r2SCAN+rVV10 run on CuF12Sb2 (P-1), (010)-oriented surface, top layer 2 F (out of 6 F), then Sb, 4 F (out of 6 F) and Cu finished: surface energy = 0.29 J/m²
r2SCAN+rVV10 with HSE06 band edges run on Se8Sn2Zr3 (C2/m), Sn on the Se site, crystallographic site 4i, (x, y, z) = (0.11, 0, 0.4) (remark: further charges may be stable) finished: transition level ε(−2/0) measured from the VBM = 0.53 eV, transition level ε(−2/0) measured down from the CBM = 0.37 eV
r2SCAN with HSE06 band edges run on CoNbO4 (C2/m), C incorporated on the O sublattice, 4i site at (0.26, 0, 0.64), in equilibrium with the host's decomposition products (remark: further charges may be stable) finished: formation energy at the VBM for charge state 0 = 7.12 eV
HSE06 run on Y4C7 (P21/c), interstitial H finished: transition level ε(0/+1) measured from the VBM = 1.17 eV, transition level ε(0/+1) measured down from the CBM = 0.01 eV
r2SCAN run on A15 PdV3, interchange of one Pd atom and one V atom, charge: 0 finished: site-exchange energy for two neighboring atoms = 0.17 eV
HSE06 run on BiSb3Se6 (P21/m), Pb incorporated on the Bi sublattice finished: transition level ε(−1/0) measured from the VBM = 0.00 eV, transition level ε(−1/0) measured down from the CBM = 0.83 eV
r2SCAN run on SnSr2 (Pnma), (001)-oriented surface, top layer Sr, then Sn finished: surface energy = 0.57 J/m²
r2SCAN run on Ga3Zr5 (P63/mcm), (0001)-oriented surface, top layer a half-occupied layer of Zr, then Zr3Ga3 finished: tensile surface stress τ averaged over in-plane directions = 0.7 N/m
r2SCAN+rVV10 with HSE06 band edges run on GeSSe (P21/c), interstitial S finished: PL FWHM (300 K, electron capture, initial charge +1) = 0.29 eV
r2SCAN+U run on rutile MnF2 (P42/mnm), (100) surface, ending in F over Mn, from the bulk band edges finished: ionization potential (IP) = 7.04 eV
r2SCAN run on Ag3CuO2 (R-3m), (02-21) surface, ending in O over Ag3Cu, from the bulk band edges finished: ionization potential (IP) = 5.23 eV
r2SCAN run on Re3As7 (Im-3m), dilute Sn solute (remark: it replaces As; with a chemical potential of 0.0 eV for the replaced atom) finished: solution energy relative to the elemental solute = -0.19 eV
HSE06 run on NiF3 (R-3), (10-11) surface, ending in F over F and Ni, from the bulk band edges (remark: The electron affinity lies outside the usual range, so it may be wrong) finished: ionization potential (IP) = 11.94 eV
r2SCAN run on Ga2PdY (Cmcm), (010)-oriented surface, top layer Pd, then 2 Ga finished: electron work function = 4.39 eV
r2SCAN+rVV10 run on In2SbAs (P-4m2), dilute Cu solute (remark: it replaces In; with a chemical potential of -0.4 eV for the replaced atom) finished: solution energy relative to the elemental solute = 1.21 eV
HSE06 run on Ba3Hf2O9Ti (P-3m1), (10-12)-oriented surface, top layer a half-occupied layer of O, then Ba3Hf2TiO3, from the bulk band edges finished: ionization potential (IP) = 7.05 eV
r2SCAN run on Ba2O6SrW (R-3), (01-12)-oriented surface, top layer O, then 2 Ba, from the bulk band edges finished: conduction band minimum below the vacuum level = 0.95 eV
PBE0 run on baddeleyite (O2Zr), Sc-La pair (Sc_Zr–La_Zr) (remark: the host may rearrange around La_Zr–Sc_Zr(0)) finished: binding energy E_b ((La_Zr–Sc_Zr) (q = 0) from La_Zr (q = 0) + Sc_Zr (q = 0), energy cost of separating the pair) = 1.40 eV
r2SCAN with HSE06 band edges run on As4GeNa8 (Fd-3m), vanadium incorporated on the Ge sublattice (remark: Its formation energy is below zero at every Fermi level, so either the crystal takes up this defect in bulk, or a competing phase that would limit it isn't listed) finished: transition level ε(0/+1) measured from the VBM = 0.69 eV, transition level ε(0/+1) measured down from the CBM = 0.02 eV
r2SCAN with HSE06 band edges run on CuMg2InS4 (I-42m), In on Mg's site, in the growth that favours it most (remark: further charges may be stable) finished: formation energy at the VBM for charge state +1 = -1.31 eV, formation energy at the VBM for charge state -1 = 3.55 eV
r2SCAN run on CuGaHf (P63/mmc), (10-10)-oriented surface, top layer CuGa, then 2 Hf finished: displacement of surface copper atoms away from the middle of the slab = -0.03 Å, displacement of surface gallium atoms away from the middle of the slab = 0.07 Å
r2SCAN run on Ba2In2O5 (Ima2), neutral Ba vacancy, Ba-rich finished: formation energy before geometry optimization = 9.66 eV
HSE06 run on SrCaNF (R3m), F vacancy finished: transition level ε(0/+1) measured from the VBM = 1.17 eV, transition level ε(0/+1) measured down from the CBM = 1.68 eV, transition level ε(−1/0) measured from the VBM = 2.20 eV, transition level ε(−1/0) measured down from the CBM = 0.65 eV
r2SCAN run on CMgZr2 (P63/mmc), (10-10)-oriented surface, top layer Mg (out of MgZr2), then 2 Zr (out of MgZr2) and 2 C finished: tensile surface stress τ averaged over in-plane directions = 1.1 N/m
r2SCAN run on AsBBa3O3 (P63/mmc) finished: mean atomic volume = 23.1 A^3/atom; vs observed: volume 22.50 Å³/atom (diffraction)
r2SCAN with HSE06 band edges run on Mg2OSe (Pmmn), Li incorporated on the Mg sublattice, at (0.25, 0.25, 0.17) on Wyckoff site 2a, growth optimized to form this defect finished: formation energy at the VBM for charge state 0 = 1.28 eV, formation energy at the VBM for charge state -1 = 1.33 eV
r2SCAN with HSE06 band edges run on lithium niobate-type GeO3Zn, Zn monovacancy finished: transition level ε(+1/+2) measured from the VBM = 0.53 eV, transition level ε(+1/+2) measured down from the CBM = 3.14 eV, transition level ε(−2/−1) measured from the VBM = 1.23 eV, transition level ε(−2/−1) measured down from the CBM = 2.45 eV
r2SCAN run on 4H-SiC (P63mc), Sc on Si's site next to a vacancy of Si (remark: Sc_Si–v_Si(-4) may not be converged; Sc_Si–v_Si can rearrange into a lower defect; v_Si can rearrange into a lower defect) finished: binding energy E_b ((Sc_Si–V_Si) (q = -4) from Sc_Si (q = -1) + V_Si (q = -3), energy cost of separating the pair) = -0.95 eV
r2SCAN run on Zr3AuIn2 (P4/mmm), (100) surface, ending in half a plane of AuIn2 over 3 Zr finished: electron work function = 3.98 eV
r2SCAN run on Au2PbY2 (P42/mnm), neutral Y monovacancy, Wyck. 4f, frac. coords [0.16, 0.16, 0], Y-rich regime finished: E_form = 2.89 eV
r2SCAN run on Y2Ir3Si5 (Ibam), (110) surface, ending in half a plane of Y over Si finished: electron work function = 3.93 eV
r2SCAN run on Ge2Ir2Ta (Pnnm), (100)-oriented surface, top layer Ge, then Ir finished: tensile surface stress τ averaged over in-plane directions = 0.6 N/m